| formula | symmetry | case | measured | functional | remark | ionization energy [eV] |
|---|---|---|---|---|---|---|
| 3R-WS2 | - | freestanding sheet, 1-layer-thick film | WS2 (R3m): ionisation energy 5.74 eV (film, 1 layer) | rVV10 | - | 5.82 |
| orthorhombic CaF2 | - | (001)-oriented surface, 13.9 Å slab | CaF2 (Fm-3m): ionisation energy 11.96 eV (printed as work function, counted from valence band top) | GGA-PBE | - | 7.62 |
| NbMoReS6 | - | neutral sulfur monovacancy (V_S) (next to 1 Mo and 2 Re) in a sheet, 27 atoms per supercell | - | r²SCAN | - | 5.75 |
| BiTeCl | P6_3mc, No. 186 | freestanding sheet, 1-layer-thick film | - | r²SCAN | doubtful | 6.11 |
| monoclinic NaOH | - | (010)-oriented surface, 6.7 Å slab | - | GGA-PBEsol | - | 4.12 |
| Pt4SeS7 | - | neutral selenium on the sulfur site (Se_S) (site 3 of 3) in a sheet, 36 atoms per supercell | - | GGA-PBE | doubtful | 6.27 |
| In3AlGa2P3As3 | Cm | (010) surface, 6.1 Å film | - | HSE06@PBE | - | 5.58 |
| InAl2As3 | P3m1, No. 156 | (11-20)-oriented surface, 4.2 Å slab | - | HSE06@PBE | - | 5.86 |
| Ga2Se3 | P6_122, No. 178 | (0001)-oriented surface, 16.0 Å slab | - | HSE06@PBE | - | 6.35 |
| SiGe | Pmma, No. 51 | (001)-oriented surface, H-capped slab of thickness 16.5 Å | - | HSE06@PBE | - | 4.88 |
| Ge2SSe | Pmc2_1, No. 26 | freestanding sheet, 4L | Ge2SSe (alloy, Pnma): ionisation energy 5.6 eV (XPS) | HSE06@PBE | doubtful | 5.04 |
| diamond cubic Si | Fd-3m | (110) surface, 9.6 Å film, hydrogen-capped | - | GGA-PBE | - | 4.73 |
| α-Ge | - | (110)-oriented surface, H-capped slab of thickness 6.0 Å | - | GGA-PBE | - | 4.60 |
| W2S3Se | Pmn21 | sheet, 2 layers | - | DFT-LDA | doubtful | 5.08 |
| Mo3S4Se2 | - | tellurium-for-sulfur substitution (Te_S) (site 4 of 4) in a sheet, sublattice concentration 1/12 | - | r2SCAN+D3(BJ)-ATM | doubtful | 5.94 |
| HfSnO4 | Cmmm, No. 65 | (100)-oriented surface, 6.8 Å slab | - | HSE06@PBE | - | 8.92 |
| zinc-blende ZnTe | - | (110)-oriented surface, 4.4 Å slab | ionisation energy 5.76 eV ((110) face) | PBE+D3(BJ) | - | 5.42 |
| Sn2Sb2Se5 | Cm | (010) surface, 5.9 Å film | - | DFT-LDA | - | 5.06 |
| Hf3ZrS8 | C2/m, No. 12 | freestanding sheet, 1-layer-thick film | - | PBE+D3(BJ) | - | 6.36 |
| SnGeSe4 | - | freestanding sheet | - | HSE | - | 6.34 |
| HfSn3S8 | P-3m1, No. 164 | freestanding sheet, 2L | - | rVV10 | - | 6.81 |
| HfZrO4 | Pc, No. 7 | (010)-oriented surface, 10.5 Å slab | - | rev-vdW-DF2 | - | 7.35 |
| In2SeS | - | phosphorus-for-selenium substitution (P_Se) in a sheet, sublattice concentration 1/9 | - | HSE06@PBE | doubtful | 6.37 |
| InSb3Se4TeS | - | sheet | - | HSE | doubtful | 5.47 |